Calculated properties

Task: estimate the PBEsol+SOC result for Pt3Ni2Ag (P4/mmm).
Answer: density of states within about 0.2 eV of the Fermi energy 1.302 states/eV per atom, largest on-site spin moment 0.589 Bohr magnetons and maximum absolute local orbital moment 0.072 Bohr magnetons

Task: estimate the r²SCAN result for Si (silicon) (Ia-3) (+1% biaxial strain in the (111) plane).
Answer: cell parameter a 6.679 angstrom, density ρ 2.505 g/cm3, average distance from each atom to its closest neighbor 2.320 angstrom, minimum first-shell coordination distance d_min of Si 2.316 angstrom, longest Si bond length in the first coordination shell 2.413 angstrom and perpendicular strain ε⊥ along the (111) normal -0.431 %
Experiment gives Si (Si-III (gamma), cubic, Ia-3) a density of 2.559 g/cm³ (metastable, after pressure release). Experiment gives unstrained Si (Ia-3) a = 6.636 Å (powder).